First-principles data

Calculations on ordered KMo3Se1.5S1.5 (space group P-3) with r²SCAN+rVV10 yield a bulk modulus B_0 of 42 GPa.
Calculations on LaIrS3 (space group Pnma) with r2SCAN yield a bulk modulus B_0 of 103 GPa.
Calculations on CuMg(OH)4 (space group P-1) with r²SCAN+U+rVV10 yield a bulk modulus B_0 of 37 GPa.
With r2SCAN, we obtain for BeAl2SiO6 (space group Cmcm) a bulk modulus B_0 of 218 GPa.
With r2SCAN, we obtain for rutile VO2 (space group P42/mnm) a bulk modulus B_0 of 242 GPa. In experiments on VO2 (monoclinic M1, P21/c), the bulk modulus is 213 GPa (300 K, high-pressure powder XRD).
With r²SCAN+rVV10, we obtain for Zr2Se (space group P4/nmm) a bulk modulus B_0 of 98 GPa.
With r²SCAN+U, we obtain for AgMo2O7 (space group P21) a bulk modulus B_0 of 42 GPa.
Calculations on Hf2Nb2C3As (space group P63/mmc) with PBEsol yield a bulk modulus B_0 of 239 GPa.
Calculations on ThPtSn (space group F-43m) with r²SCAN+rVV10 yield a bulk modulus B_0 of 121 GPa.
Calculations on Hg2GeO4 (space group Fddd) with r2SCAN yield a bulk modulus B_0 of 69 GPa.
Calculations on RaNi2B2 (space group Cmcm) with r2SCAN yield a bulk modulus B_0 of 85 GPa.
Calculations on KGaTe2 (space group C2/c) with r²SCAN+rVV10 yield a bulk modulus B_0 of 19 GPa.
Calculations on CsRh4Ge3 (space group P4/mmm) with PBEsol yield a bulk modulus B_0 of 55 GPa.
With r²SCAN+rVV10, we obtain for ordered Cs0.5Na0.5LuTe2 (space group P63/mmc) a bulk modulus B_0 of 34 GPa.
Calculations on Zr4SiC2 (space group Cmcm) with r2SCAN yield a bulk modulus B_0 of 168 GPa.
With r2SCAN, we obtain for ZrVC2 (space group P63/mmc) a bulk modulus B_0 of 250 GPa.